First-principles data

- HfBaPCl [R3m]: PBE density of states within about 0.2 eV of the Fermi level 0.338 states/eV per atom, mean Fermi velocity 3.076 10⁵ m/s
- C49 zirconium disilicide, biaxially strained by +0.5% in the (001) plane: PBEsol lattice constant a 3.691 Å, lattice constant b 14.64 Å, lattice constant c 3.649 Å, density 4.965 g/cm³, mean distance to the nearest neighbour 2.569 Å, shortest distance from Si to its first shell of neighbours 2.409 Å [experiment: ZrSi2 (Cmcm): a = 3.706, b = 14.735, c = 3.672 Å (diffraction, on the paper's own axes); unstrained ZrSi2 (orthorhombic, Cmcm): density = 4.88 g/cm³ (theoretical density)]